Calculated properties

Ti2V (P-6m2) | PBEsol | volume: 15.3 Å3/atom
ordered GaP0.25Sb0.75 (Pmm2) | PBEsol (remark: doubtful: the gap is so narrow that the bands may be crossed or inverted) | calculated electronic band gap: 0.02 eV
CdZn2Sn (F-43m) | MACE-MPA-0 (machine-learned potential) (remark: without LO-TO splitting) | highest phonon wavenumber at q = 0 (without LO–TO splitting): 94 1/cm
WS2 (tungsten disulphide), 2D form, uniaxial strain of +6% parallel to the shortest primitive vector | PBE | vacuum work function: 5.79 eV
Pd2Co2SeSTe2 (P3m1) | PET-OMat-S (machine-learned potential) | wavenumber of the lowest-lying optical phonon at the Brillouin zone centre (negative if imaginary): -32.11 1/cm
norsethite BaMgC2O6 (R-3c), under 8 GPa | PBE | volume: 11.4 Å3/atom; vs experimental value: BaMgC2O6 (R32) at ambient pressure: volume 12.21 Å³/atom (diffraction)
HfCo6Ge6 (P6/mmm) | PBEsol | unit-cell edge length a: 4.979 Å | c: 7.685 Å | density: 9.740 g cm⁻³ | average nearest-neighbor distance: 2.424 Å | shortest bond length from Ge to its first coordination sphere: 2.395 Å | first-shell Ge bond distance (max.): 2.611 Å
NbWMoS6 (Cm), -1.5% biaxial strain in the (010) plane | PBE+D3(BJ) | volume: 17.1 Å3/atom
Cu5AuSn2 (Amm2) | PET-OMat-S (machine-learned potential) | wavenumber of the lowest-lying optical phonon at the Brillouin zone centre (negative if imaginary): 60.94 1/cm
β-mercuric sulfide, cell parameters taken from CdS | PBEsol | average nearest-neighbor distance: 2.519 Å | average nearest-neighbor distance at the 4-coordinate Hg site: 2.519 Å
MgSn2ZnO4 (P4/nmm) | optB86b-vdW | calculated lowest direct band-gap energy E_dir: 1.601 eV
rock-salt lithium hydride, (111)-plane biaxial strain: -3% | PBEsol (remark: without LO-TO splitting) | highest phonon wavenumber at q = 0 (without LO–TO splitting): 689 1/cm; vs experimental value: unstrained LiH (Fm-3m): highest zone-centre phonon 590.4 cm⁻¹ (zone-centre TO phonon)